First-principles data

cubic tantalum carbide by PBEsol → c$_{44}$ 183.8 GPa, Poisson's ratio (Voigt–Reuss–Hill average) 0.228, longitudinal acoustic velocity (polycrystalline average) 6.693 km s⁻¹, transverse acoustic velocity v$_{T}$ in polycrystalline form 3.974 km s⁻¹, Θ$_{D}$ (elastic) 589.8 K [measured: C44 153 GPa (B1, single crystal, ultrasonics), Poisson's ratio 0.24 (298 K), Debye temperature 572 K (NaCl type, from elastic constants)]
zinc germanium nitride (space group R3m, rhombohedral) by PBEsol → c$_{44}$ 70.18 GPa
HgZnS$_{2}$ (space group P6$_{3}$mc, hexagonal) by MACE-MPA-0+D3(BJ) (machine-learned potential) → c$_{44}$ 16.68 GPa, Poisson's ratio (Voigt–Reuss–Hill average) 0.361, longitudinal acoustic velocity (polycrystalline average) 3.910 km s⁻¹, transverse acoustic velocity v$_{T}$ in polycrystalline form 1.826 km s⁻¹, Θ$_{D}$ (elastic) 216.6 K
Fe$_{3}$Co$_{10}$Pd (space group P3m1, trigonal) by EAM (force field) → c$_{44}$ 52.98 GPa
InC (space group Fm-3m, cubic), at the lattice parameters of InN by LDA → c$_{44}$ 63.67 GPa, Poisson's ratio (Voigt–Reuss–Hill average) 0.326, longitudinal acoustic velocity (polycrystalline average) 6.126 km s⁻¹, transverse acoustic velocity v$_{T}$ in polycrystalline form 3.111 km s⁻¹, Θ$_{D}$ (elastic) 448.5 K
GaIn$_{2}$NAs$_{2}$ (space group I-4m2, tetragonal) by PBE (remark: doubtful) → c$_{44}$ 40.56 GPa, Poisson's ratio (Voigt–Reuss–Hill average) 0.298, theoretical Vickers hardness (H$_{v}$, empirical model) 4.850 GPa, longitudinal acoustic velocity (polycrystalline average) 4.436 km s⁻¹, transverse acoustic velocity v$_{T}$ in polycrystalline form 2.381 km s⁻¹, Θ$_{D}$ (elastic) 279.8 K
Ca4AlBi (space group P4mm) by PET-MAD-S 1.6 (machine-learned potential) → c$_{44}$ 20.85 GPa, Poisson's ratio (Voigt–Reuss–Hill average) 0.260, longitudinal acoustic velocity (polycrystalline average) 3.948 km s⁻¹, transverse acoustic velocity v$_{T}$ in polycrystalline form 2.247 km s⁻¹, Θ$_{D}$ (elastic) 231.5 K
Fe (space group Fm-3m) by PBEsol (remark: doubtful) → c$_{44}$ 270.6 GPa, Poisson's ratio (Voigt–Reuss–Hill average) 0.250, longitudinal acoustic velocity (polycrystalline average) 7.822 km s⁻¹, transverse acoustic velocity v$_{T}$ in polycrystalline form 4.515 km s⁻¹, Θ$_{D}$ (elastic) 696.2 K [measured: Fe (Im-3m): longitudinal speed of sound 5900 m/s (298 K), transverse speed of sound 3.2 km/s (isotropic average); Fe (α, Im-3m): Debye temperature 470 K; Fe (α, bcc, Im-3m): Poisson's ratio 0.29]
hexagonal-diamond germanium (space group P6$_{3}$/mmc, hexagonal) by vdW-DF-cx → c$_{44}$ 31.02 GPa, Poisson's ratio (Voigt–Reuss–Hill average) 0.233, theoretical Vickers hardness (H$_{v}$, empirical model) 6.051 GPa, longitudinal acoustic velocity (polycrystalline average) 4.777 km s⁻¹, transverse acoustic velocity v$_{T}$ in polycrystalline form 2.817 km s⁻¹, Θ$_{D}$ (elastic) 322.7 K [measured: Ge (Fd-3m): Poisson's ratio 0.28, Knoop hardness 7.65 GPa, longitudinal speed of sound 5.41 km/s, transverse speed of sound 3.1 km/s (293 K); Ge (phase not stated): Debye temperature 374 K (low-temperature value)]
Ni$_{6}$GaSn (space group P-6m2, hexagonal) by SevenNet-l3i5 (machine-learned potential) → c$_{44}$ 46.37 GPa, Poisson's ratio (Voigt–Reuss–Hill average) 0.360, longitudinal acoustic velocity (polycrystalline average) 5.153 km s⁻¹, transverse acoustic velocity v$_{T}$ in polycrystalline form 2.411 km s⁻¹, Θ$_{D}$ (elastic) 351.0 K
Hg$_{2}$SSe (space group P3m1, trigonal) by PBEsol (remark: doubtful) → c$_{44}$ 12.27 GPa, Poisson's ratio (Voigt–Reuss–Hill average) 0.383, longitudinal acoustic velocity (polycrystalline average) 3.064 km s⁻¹, transverse acoustic velocity v$_{T}$ in polycrystalline form 1.335 km s⁻¹, Θ$_{D}$ (elastic) 149.1 K
GeSi$_{4}$C$_{5}$ (space group R3m, rhombohedral) by SevenNet-0 (machine-learned potential) → c$_{44}$ 101.2 GPa